{"formula": "monoclinic YInO2Se", "sg": "P2/m", "case": "pressurized to 10 GPa", "xc": "PBEsol", "cell volume per atom [Å3/atom]": 17}
{"formula": "tetragonal Cu2AlN2I", "sg": "I-4m2", "xc": "BLYP", "cell volume per atom [Å3/atom]": 15}
{"formula": "orthorhombic Ag2Co2AlGaO6", "sg": "Pmm2", "case": "(001) biaxial strain, ε = -1.2%", "xc": "PBE", "remark": "not the ground state", "cell volume per atom [Å3/atom]": 12}
{"formula": "Nd2BiO2", "sg": "I4/mmm", "case": "-1% biaxial strain in the (001) plane", "xc": "SevenNet-l3i5 (machine-learned potential)", "cell volume per atom [Å3/atom]": 23}
{"formula": "sulvanite-type copper niobium sulfide", "xc": "PBEsol", "cell volume per atom [Å3/atom]": 20, "measured": "volume = 20.80 Å³/atom (294 K, diffraction)"}
{"formula": "cubic thallium lead iodide (TlPbI3)", "sg": "Pm-3m", "xc": "BLYP", "cell volume per atom [Å3/atom]": 55, "measured": "TlPbI3 (Cmcm): volume = 40.81 Å³/atom (diffraction)"}
{"formula": "trigonal selenium", "case": "-1% [0001] uniaxial strain", "xc": "MACE-MPA-0+D3(BJ) (machine-learned potential)", "remark": "doubtful: it relaxed to a cell whose proportions differ from the given one's by over 8%", "cell volume per atom [Å3/atom]": 29, "measured": "unstrained Se (P3121): volume = 27.26 Å³/atom (diffraction)"}
{"formula": "monoclinic Al4P3As", "sg": "Pm", "xc": "GFN1-xTB (tight binding)", "cell volume per atom [Å3/atom]": 21}
{"formula": "tetragonal RuAl2", "sg": "I4/mmm", "xc": "optB88-vdW", "cell volume per atom [Å3/atom]": 14}
{"formula": "cubic Ba2BiTaO6", "sg": "Fm-3m", "xc": "PBE", "cell volume per atom [Å3/atom]": 16}
{"formula": "hexagonal Sr6GaN5", "sg": "P6_3/mcm", "case": "(0001) biaxial strain, ε = +3%", "xc": "PBEsol", "cell volume per atom [Å3/atom]": 21, "measured": "unstrained Sr6GaN5 (P63/mcm): volume = 20.85 Å³/atom (173 K, diffraction)"}
{"formula": "trigonal CdZnSeTe", "sg": "P3m1", "case": "(10-10) biaxial strain, ε = +3%", "xc": "PBE", "cell volume per atom [Å3/atom]": 30}
{"formula": "GeSiO4", "sg": "C2", "xc": "PBE", "cell volume per atom [Å3/atom]": 16}
{"formula": "monoclinic TiTaSi2", "sg": "Pm", "xc": "PET-MAD-S 1.6 (machine-learned potential)", "cell volume per atom [Å3/atom]": 15}
{"formula": "spinel GeFe2O4", "case": "(111) biaxial strain, ε = +0.75%", "xc": "PBEsol", "cell volume per atom [Å3/atom]": 10, "measured": "unstrained GeFe2O4 (Fd-3m): volume = 10.63 Å³/atom (diffraction)"}
{"formula": "tetragonal Ir2ZnB2", "sg": "I4/mmm", "case": "(001) biaxial strain, ε = -1.2%", "xc": "PET-OMAD-S+D3(BJ) (machine-learned potential)", "cell volume per atom [Å3/atom]": 11, "measured": "unstrained Ir2ZnB2 (I4/mmm): volume = 11.08 Å³/atom (diffraction)"}
{"formula": "wolframite-type zinc tungstate", "case": "+1% [010] uniaxial strain", "xc": "PBE", "cell volume per atom [Å3/atom]": 11, "measured": "unstrained ZnWO4 (P2/c): volume = 11.03 Å³/atom (diffraction)"}
{"formula": "monoclinic Ge3SiO8", "sg": "P2", "case": "(001) biaxial strain, ε = -1%", "xc": "rigid-ion Morse (force field)", "cell volume per atom [Å3/atom]": 9}
{"formula": "trigonal InTe2", "sg": "P-3m1", "case": "(001) biaxial strain, ε = +2%", "xc": "PET-MAD-S 1.6 (machine-learned potential)", "cell volume per atom [Å3/atom]": 31}
{"formula": "monoclinic Ga5InN6", "sg": "Cm", "xc": "PET-OMat-S (machine-learned potential)", "cell volume per atom [Å3/atom]": 12}
{"formula": "TaNb3C2N2", "sg": "R-3m", "case": "+0.8% biaxial strain in the (0001) plane", "xc": "MACE-MPA-0 (machine-learned potential)", "cell volume per atom [Å3/atom]": 11}
{"formula": "tetragonal K2BiNbO6", "sg": "P4/mmm", "xc": "SevenNet-0 (machine-learned potential)", "cell volume per atom [Å3/atom]": 14}
{"formula": "hexagonal Hf3Cu4Ge2", "sg": "P-62m", "xc": "PET-OMAD-S (machine-learned potential)", "cell volume per atom [Å3/atom]": 15}
{"formula": "rhombohedral IrCu5", "sg": "R-3m", "case": "pressurized to 6 GPa", "xc": "PBEsol", "cell volume per atom [Å3/atom]": 13}
{"formula": "Mo3Cr3Si2", "sg": "R32", "xc": "PBE", "cell volume per atom [Å3/atom]": 13}
{"formula": "monoclinic In2AlAs3", "sg": "Pm", "case": "-1.2% [100] uniaxial strain", "xc": "r²SCAN", "cell volume per atom [Å3/atom]": 26}
{"formula": "monoclinic TaNbO5", "sg": "P2_1/m", "case": "(001) biaxial strain, ε = -4.5%", "xc": "PBEsol", "cell volume per atom [Å3/atom]": 13}
{"formula": "trigonal ZrSn3S3Se5", "sg": "P3m1", "xc": "LDA", "cell volume per atom [Å3/atom]": 23}
{"formula": "rhombohedral Ga5P2As2Sb", "sg": "R3m", "xc": "GFN1-xTB (tight binding)", "cell volume per atom [Å3/atom]": 24}
{"formula": "trigonal Cd6SSe5", "sg": "P3m1", "xc": "r²SCAN", "cell volume per atom [Å3/atom]": 28}
{"formula": "tetragonal Sr2ZrNbO6", "sg": "P4/mmm", "xc": "LDA", "cell volume per atom [Å3/atom]": 13}
{"formula": "trigonal Al2Cu", "sg": "P-3m1", "case": "(0001) biaxial strain, ε = +1%", "xc": "r²SCAN", "cell volume per atom [Å3/atom]": 14, "measured": "unstrained Al2Cu (I4/mcm): volume = 14.96 Å³/atom (diffraction)"}